First-principles data

tetragonal BiOBr (P4/nmm, tetragonal); r2SCANh; computed VBM–CBM gap 3.22 eV; vs measured: band gap 2.8 eV (matlockite (PbFCl type), approximate)
Bi3 Cl1 O4 (C2/c, monoclinic), on the r2SCAN structure; G0W0 from PBE; computed VBM–CBM gap 3.76 eV; vs measured: optical gap 2.79 eV (powder, indirect)
chalcopyrite AgAlSe2, on the r2SCAN structure; PBE0; computed VBM–CBM gap 2.95 eV; vs measured: band gap 2.55 eV
Ba2 In1 Se5 Sm1 (Cmc21, orthorhombic), on the r2SCAN+rVV10 structure; PBE0 (remark: 4f levels left out); computed VBM–CBM gap 2.62 eV
GaBr3 (P21/c); PBE0; computed VBM–CBM gap 5.59 eV
Br3 In1 (C2/m, monoclinic); vdW-DF-cx; computed VBM–CBM gap 2.42 eV
In1 K1 Se2 (C2/c, monoclinic); DFT-LDA; computed VBM–CBM gap 1.47 eV; vs measured: In1 K1 Se2 (C2/c): optical gap 2.71 eV (at an unstated temperature, from a Tauc plot of absorption, on a film)
C1 Cs2 O3 (P21/c, monoclinic); HSEsol; computed VBM–CBM gap 5.08 eV
B3 Cs1 O5 (P212121, orthorhombic); r2SCAN+rVV10; computed VBM–CBM gap 6.10 eV; vs measured: optical gap 7.42 eV (absorption edge)
Ga4 Se7 Sn1 (Pc, monoclinic), on the r2SCAN+rVV10 structure; evGW0; computed VBM–CBM gap 3.15 eV; vs measured: band gap 2.55 eV (monoclinic, single crystal)
tetragonal PbTiO3 (P4mm, tetragonal); HSE06 hybrid DFT; computed VBM–CBM gap 3.21 eV
rock-salt KBr (Fm-3m), on the r2SCAN+rVV10 structure; G0W0 from r2SCAN, plus r2SCAN's shift by spin-orbit coupling; computed VBM–CBM gap 7.40 eV; vs measured: band gap 7.4 eV
layered perovskite Sr2RuO4 (I4/mmm, tetragonal); HSE06+D3; computed VBM–CBM gap 1.53 eV
Bi1 O12 P3 Pb3 (Cc, monoclinic); vdW-DF2; computed VBM–CBM gap 3.46 eV
yellow-phase CsSnI3, on the r2SCAN+rVV10 structure; DD-RSH-CAM with spin-orbit coupling; computed VBM–CBM gap 3.12 eV
3R-ZrCl2 (R3m); BLYP (remark: it relaxed far from the starting structure); computed VBM–CBM gap 1.00 eV